Simulation summary

Q: What does RPBE give for Li4MgBi3 [I4/mmm]?
A: The calculated bandgap is 0.00 eV.

Task: estimate the PBE+D3(BJ) result for a sheet of InGaS2 [P63mc] (2 layers).
Answer: average nearest-neighbor distance 2.442 Å, vertical distance between the top and bottom atoms 12.90 Å and mean spacing of neighbouring layers 7.961 Å

Q: What does mBJ give for Ag2Mg4Ga2Se7S [Pm] (remark: doubtful)?
A: The hole conductivity effective mass (directional harmonic mean) is 1.654 m_e.

Task: estimate the revTPSS result for a Pb_Na center in cubic NaLiBa2H6 [#225] (1/4 substitution) (remark: doubtful: it includes the strain energy of another functional's geometry).
Answer: substitutional energy 4.11 eV

Task: estimate the PET-OMat-S+D3(BJ) (machine-learned potential) result for cubic LaLu3N4 [#221].
Answer: Debye temperature from elastic constants 455.9 K

Task: estimate the PBE+D3(BJ) result for a Se_Bi^{0} center (next to 3 S and 3 Se) in monoclinic Bi2Sb2S3Se3 [#8] (relative to the pure elements, supercell of 30 atoms).
Answer: defect formation enthalpy ΔHf 1.91 eV

Q: What does PBE+D3(BJ) give for a Sb_Hg center in tetragonal K2HgO2 [#139] (1/5 substitution)?
A: The total magnetic moment per cell is 1 μ_B and the largest on-site spin moment is 0.415 μ_B.

Task: estimate the LDA result for a neutral Sn vacancy in MgCu4Sn [F-43m] (24-atom cell, from the pure elements) (remark: doubtful: it includes the strain energy of another functional's geometry).
Answer: defect formation enthalpy ΔHf 2.33 eV

Task: estimate the PBE result for the (111) surface of bcc Fe [Im-3m] (10.5 Å film) (remark: doubtful: it includes the strain energy of another functional's geometry).
Answer: surface energy σ 2.82 J/m2
When Fe (Im-3m) is measured, the mean surface energy is 2 J/m² (rounded value).

Q: What does HSE06 give for monoclinic In2SeTe [#8]?
A: The calculated bandgap is 0.63 eV.

Q: What does r2SCAN give for BaSnP2O8 [C2/m]?
A: The lattice parameter along the a axis is 8.216 Å, the length of lattice vector b is 5.261 Å, the c is 7.913 Å and the lattice angle β of the conventional cell is 94.73 deg.
Experimentally, it has a = 8.214, b = 5.246, c = 7.894 Å (single crystal, single-crystal X-ray diffraction, on the paper's own axes).

Q: What does HSEsol give for a (11-20)-oriented trigonal Cd3Se2Te surface [#156] (film 4.4 angstroms in thickness)?
A: The CBM depth below vacuum is 3.44 eV.

Task: estimate the r2SCAN result for the (100) surface of Ru2Si [Pnma] (7.9 Å film).
Answer: average nearest-neighbor distance 2.438 Å, slab thickness between the outermost nuclei 6.942 Å and smallest interatomic separation 2.353 Å

Task: estimate the PBE result for a (010)-oriented monoclinic Pt3Se2Te4 surface [#8] (film 4.0 angstroms in thickness).
Answer: average nearest-neighbor distance 2.499 Å, slab thickness between the outermost nuclei 3.605 Å and smallest interatomic separation 2.417 Å

Task: estimate the HSE03 result for a V_Se^{0} center (next to 1 Ga and 2 In) in a sheet of InGaSe2 (supercell of 48 atoms) (remark: doubtful).
Answer: ionization potential (IP) 5.56 eV

Q: What does PBE give for a Sb_Ge center (site 3 of 3) in trigonal SnSi5Ge6 [#157] (1/18 substitution) (remark: doubtful)?
A: The substitutional energy is 0.69 eV.

Q: What does HSE03 give for a (010)-oriented orthorhombic YScInN3 surface [#44] (film 7.0 angstroms in thickness)?
A: The ionization potential (IP) is 4.30 eV.

Task: estimate the HSE06@PBE result for a (11-20)-oriented trigonal GaAl2P3 surface [#156] (film 3.9 angstroms in thickness).
Answer: CBM depth below vacuum 3.47 eV

Task: estimate the PBEsol result for a (010)-oriented monoclinic Cd4SeTe3 surface [#8] (film 6.9 angstroms in thickness).
Answer: calculated direct gap Eg,dir 1.704 eV

Task: estimate the r2SCAN result for Au substituting for Mg (site 2 of 2) in high-temperature clinoenstatite (MgSiO3) [C2/c] (1 in 8).
Answer: total magnetic moment per cell 1 μ_B and largest on-site spin moment 0.577 μ_B

Q: What does PBE+D3(BJ) give for a 2D sheet of monoclinic InSb3Te6 [#6] (1 ML)?
A: The heat of formation is -0.06 eV atom⁻¹.

Q: What does PBEsol give for tetragonal In3Sn [#139]?
A: The volume per atom is 25.9 Å^3/atom.

Task: estimate the PBE result for a (010)-oriented orthorhombic PtSi surface [#62] (film 5.4 angstroms in thickness).
Answer: WF 4.73 eV
In the lab, PtSi (Pnma) shows a work function of 5.4 eV (approximate mid-value of reported values).

Task: estimate the MACE-MPA-0 (machine-learned potential) result for Bi substituting for W in NbWSe3Te [P3m1] (1 in 4) (remark: doubtful: it includes the strain energy of another functional's geometry).
Answer: substitutional energy 2.77 eV

Q: What does PBEsol give for a (010)-oriented orthorhombic ZrSi3O8 surface [#65] (film 9.5 angstroms in thickness)?
A: The surface energy σ is 1.14 J/m2.

Q: What does r2SCAN give for a W_Nb center in tetragonal TaNb2Co3 [#123] (1/8 substitution)?
A: The lattice parameter along the a axis is 3.069 Å, the c is 9.226 Å, the mean dopant-site bond length (CN = 8) is 2.632 Å and the relative change in volume per atom is -0.679 %.

Q: What does PBE+D3(BJ) give for monoclinic TaMoS2Te2 [#8]?
A: The lattice parameter along the a axis is 26.81 Å, the length of lattice vector b is 3.321 Å, the c is 5.916 Å, the crystal density is 7.701 g/cm3, the average nearest-neighbor distance is 2.529 Å and the lattice angle β of the conventional cell is 102.5 deg.

Q: What does PBEsol give for a (11-20)-oriented rhombohedral ZnHgSSe surface [#160] (film 4.1 angstroms in thickness)?
A: The CBM depth below vacuum is 3.99 eV.

Task: estimate the PBEsol result for the (010) surface of FeNbO4 [Cmmm] (10.1 Å film) (remark: not the ground state).
Answer: surface energy σ 0.37 J/m2

Task: estimate the r2SCAN result for monoclinic In2GaAl3Sb6 [#8].
Answer: volume per atom 31.2 Å^3/atom

Q: What does r2SCAN+D3(BJ) give for Cl substituting for Te (site 3 of 6) in BiSb3Te6 [P1] (1 in 18) (remark: doubtful)?
A: The substitutional energy is -0.55 eV.

Q: What does PBE+D3 give for an O_N center (site 3 of 4) in rhombohedral GeSi2N4 [#160] (1/16 substitution)?
A: The calculated max. energy gap near EF is 1.889 eV and the calculated HOMO-LUMO energy gap ΔEHL is 0.000 eV.